Calculated properties

Compound	Space group	System	Theory	Remark	Result	experiment
pseudomorphic Si0.5Ge0.5 on Si(001)	-	Si vacancy (charge 0; 3.4 Å into the Si from the interface; nearest its centre are Si at 2.0 Å, Si at 2.1 Å and Si at 2.1 Å) in a stack	PBEsol on HSE06 geometries	atoms' shifts narrowly missed their lab check; one small model of the interface	defect-induced initial-state ΔE_B(Si 2p) for one atom at a distance of 2.0 Å from the defect center 0.40 eV; mean initial-state Si 2p core-electron binding energy shift (ΔCEBE) induced by the defect on 3 atoms lying 2.1 Å from its centre 0.37 eV; defect-induced initial-state ΔE_B(Si 2p) for one atom at a distance of 3.5 Å from the defect center 0.21 eV; mean initial-state Si 2p core-electron binding energy shift (ΔCEBE) induced by the defect on 3 atoms lying 3.6 Å from its centre 0.21 eV; mean initial-state Si 2p core-electron binding energy shift (ΔCEBE) induced by the defect on 6 atoms lying 3.8 Å from its centre -0.11 eV; mean initial-state Si 2p core-electron binding energy shift (ΔCEBE) induced by the defect on 2 atoms lying 3.9 Å from its centre -0.11 eV	-
amorphous oxide with a metal composition of In:Ga:Zn = 1:3:6	-	Zn atom (bonded to 4 O at 1.92 to 2.07 Å), defect-free, quenched sample 7	r2SCAN	such values missed their lab check; a learned potential made the glass	⁶⁷Zn quadrupolar coupling constant C_Q 24.9 MHz; quadrupole asymmetry parameter η 0.38	-
elementary step Ta(CH3)2(NH3)Cl2* → Ta(CH3)2(NH2)Cl2* + H* on the N-terminated (10-11) surface of ε-phase TaN	-	-	harmonic transition-state theory on RPBE//rev-vdW-DF2	a bond is so stretched that an adsorbate may be little more than its pieces; further bonds break past the saddle	log10 k_b (s⁻¹ per site, unit coverages) at 300 °C -1.5	-
oxygen vacancy near the Si4O5N2/Si(001) interface	-	1.3 Å into the Si from interface 2, total charge 0, reaction: Si-Si + H2 → Si-H + H-Si	r2SCAN	one path at one site in one model; only H's modes are counted; not checked against measurements	vibrational zero-point term in the forward activation barrier for ¹H -0.053 eV; ZPE correction to the forward barrier (D) -0.037 eV; zero-point shift of the backward barrier, protium -0.095 eV; zero-point energy correction to the reverse barrier for deuterium -0.067 eV; zero-point energy correction to the reaction energy, with hydrogen 0.043 eV; ΔE_ZPE (reaction, D) 0.030 eV	-
2H-MoS2:Br (P63/mmc, [Br] = 5.8×10²⁰ cm⁻³, 1.56% of S sites)	-	bulk layered crystal, periodic array of neutral dopants, at the undoped r2SCAN+rVV10 lattice, site symmetry m	r²SCAN+rVV10	not checked against measurements; another form is close in energy, and other methods may prefer it	mean Δa/a_0 (free cell) 0.168 %; stress-free strain along c 0.302 %; strain normal to the c axis if the cell were allowed to relax 0.101 %; relative change in lattice parameter per unit dopant concentration 2.92 Å3; calculated energy gap change attributable purely to doping-induced lattice strain 0.014 eV	-
reaction Sn(OH)3-OSn(OH)3 + CH3COOH (aq, Sn-O cleavage, SnO2 cluster model)	-	3 further explicit waters, etchant at 1 mol/L, a path on which the metal first binds the new group	ωB97M-V/C-PCM//B3LYP-D4	this method missed its lab check; includes the metal's uptake of water; the metal may hold too few waters; forms with a further bridge, which can be much lower, were left out	Gibbs energy change ΔG for forming the prereaction complex from the separated reactants at 25 °C -90.9 kJ mol⁻¹; Gibbs free energy change at 25 °C from the separated reactants to transition state 1 (Sn-O bond-forming step) -74.6 kJ mol⁻¹; ΔG of the intermediate vs. separated reactants (bond intact, new ligand other than H2O on the metal, 25 °C) -116.3 kJ mol⁻¹; Gibbs energy of the Sn–O cleavage/H-transfer transition state TS2 at 25 °C relative to the reactants at infinite separation -68.1 kJ mol⁻¹; ΔG of the product complex vs. separated reactants (25 °C) -101.2 kJ mol⁻¹	-
an extra Ru atom in amorphous MgAl2O4	-	charge +3, mean over cells' lowest sites	r2SCAN	a learned potential made the glass	net Bader charge of Ru 1.49 e; total spin moment M_tot 2 μB	-
amorphous In-Zn-O with In:Zn = 5:1	-	In atom (bonded to 5 O; 3.53 Å from the defect) at interstitial H (charge -1; as H on metal; nearest metals In at 1.8 Å, In at 1.9 Å, Zn at 2.2 Å, Zn at 3.5 Å and In at 3.5 Å)	HSE06 on r²SCAN geometries	such values missed their lab check, which had only other elements; a learned potential made the glass; usually not the lowest form at this charge; the sign means little, as η is near 1	nuclear quadrupole interaction constant C_Q(¹¹⁵In) -128 MHz	-
cubic cobalt disilicide	No. 225	vacancy-mediated lanthanum diffusion, on Si's site, paired with a vacancy of Si	optB86b-vdW on r²SCAN geometries	the same calculation in r2SCAN missed its lab check; a structure wasn't relaxed in its final electronic state; an upper bound	diffusion activation energy at constant vacancy concentration -0.35 eV	-
3C-silicon carbide	No. 216	C_Si-H_i, 3C polytype, charge 0, spin 1/2, about C3v symmetry, nucleus: C with 4 Si at 1.88 to 1.89 Å, 4.37 Å from the atom with the most spin, mean of 3 alike	r²SCAN on HSE06 geometries	-	local spin population from Voronoi analysis 0.014 electrons	-
step CH3CH2OH* + F* → CH3CH2O* + HF* on Rh(111) with a preadsorbed F coverage of 9.9 nm⁻²	-	1.01 nm² cell	harmonic transition-state theory on r²SCAN+rVV10//rev-vdW-DF2	the same calculation in rev-vdW-DF2 missed its lab check on clean surfaces' barriers; an adsorbed state may be short-lived; the slab's lower magnetic state isn't used	log10 k_b (s⁻¹ per site, unit coverages) at 300 °C 2.8	-
IrSi	Pnma	MnP-type structure, axes b < a < c	PBEsol	-	unit-cell edge length a 5.533 Å; lattice parameter b 3.225 Å; lattice parameter c 6.274 Å	a = 5.558, b = 3.211, c = 6.273 Å (diffraction, on the paper's own axes)
H2O2-mediated Ta–O bond scission in the Ta2O5 model cluster TaO(OH)2-OTaO(OH)2 in water without cleavage of the etchant's O–O bond	-	3 further explicit waters, etchant at 1 mol/L, a path on which the metal first binds the new group	PBE0-D3(BJ)/SMD//B3LYP-D4	this method missed its lab check; in ωB97M-V/SMD it lies below a neighboring minimum, so is no barrier from that side; includes the metal's uptake of water; the metal may hold too few waters; forms with a further bridge, which can be much lower, were left out	free energy of the hydrogen-transfer transition state TS2 with respect to the isolated reactants at 25 °C -68.8 kJ mol⁻¹	-
anatase TiO2 with 1 Y for Ti and 1 P for Ti in 16 formula units	-	lowest arrangement found, stress-free, space group Pm	r²SCAN+rVV10	not checked against measurements	shortest lattice parameter 3.707 Å; intermediate unit-cell length 3.860 Å; largest unit cell length 9.778 Å; volume per formula unit 34.98 Å3; maximum deviation of the atoms from their ideal crystallographic positions 0.64 Å	-
uncoated wurtzite-phase ZnO (10-10)	-	ordered monolayer of the thiol C12H10S (R-SH → RS* + H*, R = biphenyl-4-yl, H* on a surface anion), 3.98 molecules per nm², 2 per cell	rev-vdW-DF2	this kind of calculation missed its lab check; such tilts were far too large	avg. tail tilt vs. surface normal 34.5 degrees	-
GaP	F-43m	As on Ga's site at the Ga core of the 90° Shockley partial, Burgers vector 1/6⟨112⟩, line along ⟨110⟩, glide plane (111), core structure: glide set, with the double-period reconstruction, one defect per 15.4 Å of line	HSE06 on r²SCAN geometries	the same calculation in r2SCAN missed its lab check in Si; includes the potential of a charged line, which depends on the cell	binding energy to the dislocation (positive = attractive) for a mid-gap Fermi level, charge state +2 at the core and +1 in the bulk 1.91 eV; E_b to the dislocation (q = +2, E_b > 0 attractive) 2.23 eV; E_b to the dislocation (q = +1, E_b > 0 attractive) 1.81 eV	-
orthorhombic dinickel silicide	No. 62	Pd_Ni, the lowest of the inequivalent sites	PBEsol on r²SCAN geometries	not checked against measurements	heat of solution of palladium (references: bulk Pd and bulk Ni) 0.19 eV	-
(0001) face of beta-Si3N4 carrying 6.0 NH2 sites and 6.0 NH sites per nm²	-	band of the N-H stretch of NH bonded to two Si (one mode per cell) at the reacting site after the step N-H* + HfI4 → N-HfI3* + HI, 1.5 nm² cell	r²SCAN+rVV10	such values missed their lab check in r2SCAN+rVV10; the product may have lower forms	harmonic vibrational frequency 3519 cm-1; fundamental frequency in the Morse oscillator model 3359 cm-1; harmonic frequency with H replaced by D 2571 cm-1	-
amorphous In-Ga-O with In:Ga = 1:1	-	In atom (with a share of the trapped electrons; neighbours O at 2.09, 2.11, 2.40 and 2.40 Å; nearest metal In at 2.80 Å; 2.63 Å from the defect) at interstitial H (charge -1; as a hydroxyl; nearest metals In at 2.5 Å, In at 2.5 Å, In at 2.6 Å, In at 2.8 Å and Ga at 3.0 Å)	LAK on r²SCAN geometries	such values missed their lab check, which had only other elements; a learned potential made the glass; metals trap two of the electrons, and in HSE06 such forms are almost never as stable as charge +1; includes a lasting rearrangement of the glass	nuclear quadrupole interaction constant C_Q(¹¹⁵In) 364 MHz; quadrupole asymmetry parameter η 0.86	-
bulk AlAs (F-43m) in which Ge substitutes for 6.25% of the As (N_Ge = 1.4×10²¹ cm⁻³)	-	periodic array of neutral dopants, at the undoped r2SCAN lattice, no spin-orbit coupling	HSE06 on r²SCAN geometries	this method missed its lab check	calculated change in E_g on adding as many holes to the undoped host in jellium 0.020 eV; hole optical effective mass (undoped host, same hole concentration, jellium background) 0.554 m₀; unscreened plasma frequency ħω_p (undoped host, same hole density, compensating jellium) 1.84 eV	-
Pca2_1 ZrO2:Ca with 3.12% Ca on the cation sublattice and 1.56% compensating plus 3.12% uncompensated V_O on the O sublattice	-	stress-free, one quasi-random Zr31CaO61 cell, uniform polarization reversal through the tetragonal structure	r²SCAN+rVV10	not checked against measurements	switching barrier E_b 34.5 meV per formula unit; energy of the switched state referenced to the as-built state, dopants staying on the same sites 21.5 meV per formula unit; P_sp (half the switching charge along c) 47.0 μC/cm²	-
a single Mn adatom at an A step (with a square microfacet) of Au(111)	-	-	transition-state theory on PBEsol with r²SCAN+rVV10's prefactor	the same calculation in r2SCAN+rVV10 missed its lab check on barriers	jump rate per path parallel to the step at its foot, 25 °C 900 s⁻¹; jump rate per path parallel to the step at its foot, 100 °C 79000 s⁻¹; jump rate per path parallel to the step at its foot, 250 °C 1.3e+07 s⁻¹; jump rate per path parallel to the step at its foot, 400 °C 2.2e+08 s⁻¹	-
reaction Ni(dmap)2(g) + Si2H6(g) → NiSi2(s) + Hdmap(g) + CH3N(CH3)CH2C(CH3)O(g) + 3 H2(g)	-	Hdmap: 1-dimethylamino-2-propanol, dmap: 1-dimethylamino-2-propoxide	CCSD(T) with measured sublimation enthalpies and rev-vdW-DF2's formation energy of the solid	-	ΔH_r at 298 K -1.10 eV	-
hydroxylated monoclinic HfO2(001), with 7.6 bridging OH per nm²	-	band of the bend of OH bonded to two Hf (the 2nd highest in wavenumber of 3 such; 4 modes per cell), 1.1 nm² cell	rev-vdW-DF2	such values missed their lab check in r2SCAN+rVV10	ω_harm (intensity-weighted mean) 696 cm-1	-